Simulation summary

RbKSiS3 (C2/m) by DFT-HSE06 -> theoretical band gap 3.9 eV
orthorhombic RhLiGeO4 (Imma) by GW (G0W0 from r²SCAN) -> theoretical band gap 3.6 eV
tetragonal CsIF (I4/mmm) by DFT-HSE06 -> theoretical band gap 2.8 eV
monoclinic TaOI2 (C2/m) by r²SCAN+rVV10 -> theoretical band gap 1.1 eV
trigonal TlGeSbTe3 (P3m1) by r²SCAN+rVV10 -> theoretical band gap 0.4 eV
rhombohedral NOPF6 (R3) by rev-vdW-DF2 -> theoretical band gap 1.6 eV
hexagonal TaHfB4 (P6/mmm) by DFT-r2SCAN -> theoretical band gap 0.0 eV
orthorhombic Zn2PoO3Br2 (Pccn) by DFT-HSE06 -> theoretical band gap 4.3 eV
rhombohedral ZnTe (R3m) by DFT-r2SCAN -> theoretical band gap 1.8 eV; vs expt.: ZnTe (F-43m): band gap = 2.26 eV (298 K)
cubic GaCr2Sc (Fm-3m) by HSE06+D3 -> theoretical band gap 1.1 eV
hexagonal BeLi2Si (P63/mmc) by DFT-PBEsol -> theoretical band gap 0.0 eV
orthorhombic AlMg2SbTe2 (Imm2) by DFT-HSE06 -> theoretical band gap 2.7 eV
BaZn2Ge2O7 (Cmcm) by DFT-r2SCAN -> theoretical band gap 3.4 eV
monoclinic KSbCl6 (C2/c), start: r²SCAN by GW (G0W0 from r²SCAN) -> theoretical band gap 4.7 eV
CsMgH3 (Pm-3m) by DFT-r2SCAN -> theoretical band gap 2.5 eV
rhombohedral As4Te5I2 (R-3m) by DFT-HSE06 -> theoretical band gap 0.8 eV
AuAlO2 (I-4m2) by DFT-HSE06 -> theoretical band gap 2.0 eV
trigonal Li2SiF6 (P321) by DFT-r2SCAN -> theoretical band gap 9.6 eV
tetragonal ZrBe2F8 (I-4) by DFT-r2SCAN -> theoretical band gap 6.4 eV
triclinic AuPb2I7 (P-1) by DFT-HSE06 -> theoretical band gap 1.4 eV
CsHgScSe3 (Cmcm) by DFT-HSE06 -> theoretical band gap 2.3 eV
elpasolite InNaCs2Cl6 by DFT-HSE06 -> theoretical band gap 4.6 eV; vs expt.: optical gap = 4.9 eV (powder, UV-vis absorption)
orthorhombic SnHfS3 (Pnma) by DFT-HSE06 -> theoretical band gap 1.9 eV
rhombohedral Ag3F2 (R32) by DFT-r2SCAN -> theoretical band gap 0.0 eV
monoclinic Sb2O5C (Pc) by DFT-r2SCAN -> theoretical band gap 3.4 eV
GaAlO3 (R3m) by DFT-HSE06 -> theoretical band gap 4.9 eV; vs expt.: GaAlO3 (alloy, R-3c): band gap = 6.45 eV (film, XPS energy-loss onset)
monoclinic AlBeRe3Si4 (Cm) by DFT-HSE06 -> theoretical band gap 0.6 eV
hexagonal PdTh2RbAs3 (P-6m2) by r²SCAN+rVV10 -> theoretical band gap 0.5 eV
orthorhombic HgPbO2 (Pnma) by DFT-HSE06 -> theoretical band gap 2.8 eV
rhombohedral WNbTlO6 (R3m) by DFT-HSE06 -> theoretical band gap 1.9 eV
hexagonal BaNaSb (P-62m) by DFT-HSE06 -> theoretical band gap 1.4 eV
LiZnAs (P63mc) by DD-r²SCANH with spin-orbit coupling -> theoretical band gap 1.4 eV; vs expt.: LiZnAs (F-43m): band gap = 1.51 eV